| Compound | Symmetry | Case | Method | Result | experiment |
|---|---|---|---|---|---|
| trigonal NiZrS2 | P3m1, trigonal | - | r2SCAN | density 5.23 g cm⁻³; energy above the convex hull of competing phases -6 meV atom⁻¹; crystal binding energy relative to isolated atoms 5.44 eV per atom | - |
| hexagonal ordered W0.25Mo0.75Te1.5Se0.5 | P-6m2, hexagonal | - | r2SCAN+D4 | density 7.88 g cm⁻³; energy above the convex hull of competing phases 27 meV atom⁻¹ | - |
| tetragonal BaAl2Si2 | I4/mmm, tetragonal | - | r2SCAN | width of the photon-energy interval showing hyperbolic behaviour 0.00 eV; C* (CIE L*C*h) 5; L* value 74; a* 0.00; colour coordinate b* -5; smallest principal value of ħω_p 2.72 eV | - |
| WO2Cl2·H2O | Pmn21 | - | r2SCAN+rVV10 | net magnetization 0.00 μB per atom | - |
| CaLuNi2As2 | P63/mmc | - | r2SCAN | computed band gap Eg 0.00 eV | - |
| LaOsPtSi2 | I-4m2 | - | r2SCAN+rVV10 | cell volume per atom 17.7 Å³/atom | - |
| Au2PbSb | P-6m2 | - | phonons alone in PBEsol, at 300 K | electron mean free path at room temperature 7.3 nm | - |
| monoclinic InSbBr6 | C2, monoclinic | - | vdW-DF-cx | cell volume per atom 32.8 Å³/atom | - |
| LiCa2IrN2 | Pmmm | - | r2SCAN | density 5.19 g cm⁻³; energy above the convex hull of competing phases 5 meV atom⁻¹; crystal binding energy relative to isolated atoms 4.50 eV per atom; electronic density of states at the Fermi level N(EF) 0.12 per eV per atom | - |
| Na5I3Br2 | Immm | - | HSE06 | computed min. direct gap 4.53 eV | - |
| LaHI2 | P63/mmc | temperature: 300, carriers: holes, doping: 19 | phonons at Γ and the response to a field (r2SCAN+D4) | zero-frequency dielectric constant ε(0) given to AMSET 7.4; effective polar optical phonon energy ħω_po 29 meV | - |
| tetragonal potassium azide | - | - | r2SCAN | static dielectric constant 5.2 | static permittivity = 6.9 |
| rhombohedral ordered Ca3GeSe1.5S2.5 | R3m, rhombohedral | - | HSE06 | computed min. direct gap 1.44 eV; density 3.37 g cm⁻³; energy above the convex hull of competing phases 30 meV atom⁻¹ | - |
| cubic Zr3Al | Pm-3m, cubic | - | r2SCAN | bulk resistivity at room temperature 36.5 μΩ-cm | resistivity = 93 μΩ cm (293 K) |
| rhombohedral ScCuBe2 | R-3m, rhombohedral | - | anisotropic Eliashberg theory in r2SCAN | superconducting transition temperature from anisotropic Eliashberg theory with the r2SCAN functional 1.0 K | - |
| CsNdHgSe3 | Cmcm | - | r2SCAN | cell volume per atom 33.3 Å³/atom | volume = 31.80 Å³/atom (153 K, diffraction) |